## SnZrHfS6 (space group P3m1), +2% biaxial strain in the (0001) plane, other dimensions held
PBE+D3(BJ) results
computed smallest direct gap: 1.399 eV

## Ru5Pt (space group P-6m2), -0.75% biaxial strain in the (0001) plane
PBE results
volume: 14 Å³/atom

## ordered In0.4Ga0.6Sb (space group C2)
PBE results
remark: without LO-TO splitting
top optical phonon: 199 cm-1

## lead zirconate titanate 50/50 (space group Cm)
PBEsol results
transverse speed of sound in a polycrystal: 2.002 km/s
elastic Debye temperature: 281.8 K

## In7Cu2Ag2Au (space group P2)
LAK results
density of states within about 0.4 eV of the Fermi level: 0.346 states/eV per atom

## NiFeRu2 (space group C2/m)
PBEsol results
volume: 12 Å³/atom

## Sc2Nb2AuAg (space group P-1), P-1 order
PBE results
energy of formation: -0.1 eV/atom

## Cu7Co2Fe3 (space group P-4m2)
MACE-MPA-0 (machine-learned potential) results
remark: without LO-TO splitting
top optical phonon: 246 cm-1

## PdCu3N (space group Pm-3m), +3% biaxial strain in the (110) plane
PBE results
computed band gap: 0.0 eV

## wurtzite cadmium monosulfide (space group P63mc)
WC results
hole mass (harmonic mean over directions): 0.308 m_e
experiment: hole mass 0.8 m_e (300 K)

## Zr2HfSiO8 (space group P-4m2)
SevenNet-0 (machine-learned potential) results
volume: 11 Å³/atom

## ordered Ni3Ge0.5Si0.5 (space group P4/mmm), -1% biaxial strain in the (001) plane
PBE results
lattice constant a: 3.506 Å
lattice constant c: 7.157 Å
density: 8.548 g/cm³
mean distance to the nearest neighbour: 2.472 Å
shortest distance from Ni to its first shell of neighbours: 2.470 Å
longest distance from Ni to its first shell of neighbours: 2.540 Å

## ordered Na0.5Li0.5S (space group P63/mmc)
PBE results
remark: doubtful: it includes the strain energy of another functional's geometry
energy of formation: -0.9 eV/atom

## ordered Sr0.5Ca0.5 (space group P4/mmm)
PBEsol results
energy of formation: 0.0 eV/atom

## Cu2MoTi (space group P4mm)
optB88-vdW results
density of states within about 0.2 eV of the Fermi level: 1.092 states/eV per atom
mean Fermi velocity: 2.091 10⁵ m/s

## D022 hafnium trialuminide
vdW-DF-cx results
density of states within about 0.2 eV of the Fermi level: 0.320 states/eV per atom
mean Fermi velocity: 6.439 10⁵ m/s

## Ni3Y (space group Pm-3m)
r2SCAN results
elastic constant C12: 102.6 GPa
elastic constant C44: 69.82 GPa
largest spin moment on one atom: 0.194 μB
Poisson's ratio (Hill average): 0.311
longitudinal speed of sound in a polycrystal: 5.111 km/s
transverse speed of sound in a polycrystal: 2.679 km/s
experiment: Ni3Y (R-3m): ordered moment 0.065 μB (for Ni, neutron diffraction)

## Ga4Na (space group I4/mmm)
r2SCAN results
remark: without LO-TO splitting
top optical phonon: 255 cm-1

## ordered PbSi0.5Ge1.5 (space group Cm), +2.4% uniaxial strain along [001]
PBEsol results
density of states within about 0.2 eV of the Fermi level: 0.113 states/eV per atom
energy relative to the unstrained cell: 2.388 meV/atom
uniaxial stress, positive in tension: 1.209 GPa

## NbAl2 (space group Fddd)
PBE results
density of states within about 0.4 eV of the Fermi level: 0.558 states/eV per atom

## Pb4IrPd3La2 (space group P4mm)
AM05 results
density of states within about 0.2 eV of the Fermi level: 0.685 states/eV per atom

## boron monoarsenide, ultrathin sheet
PBEsol results
mean in-plane Young's modulus of the sheet: 118.5 N/m

## AlCuAg2 (space group P3m1), -0.8% uniaxial strain along [11-20]
EAM (force field) results
energy relative to the unstrained cell: 0.340 meV/atom
uniaxial stress, positive in tension: -0.867 GPa

## MoTiSe2Te2 (space group Pm), at 1 GPa
PBE+D3(BJ) results
lattice constant a: 5.957 Å
lattice constant b: 3.438 Å
lattice constant c: 13.00 Å
density: 7.025 g/cm³
mean distance to the nearest neighbour: 2.592 Å
shortest distance from Te to its first shell of neighbours: 2.722 Å